Simulation summary

[HSE06@PBE] monoclinic Ga₂Al₂PAs₃ (space group Cm), -1% uniaxial strain along [100]: calculated smallest direct gap = 1.754 eV
[HSE06@PBE] tetragonal BaPbZr₂O₆ (space group P4/mmm), +1.6% uniaxial strain along [001]: calculated smallest direct gap = 4.724 eV
[HSE06@PBE] 2H-AgGaO₂ (space group P6₃/mmc): calculated smallest direct gap = 3.519 eV [expt.: AgGaO2 (Pna21): band gap 2.19 eV (powder)]
[HSE06] tetragonal HfZrO₄ (space group P4/nbm): calculated smallest direct gap = 5.536 eV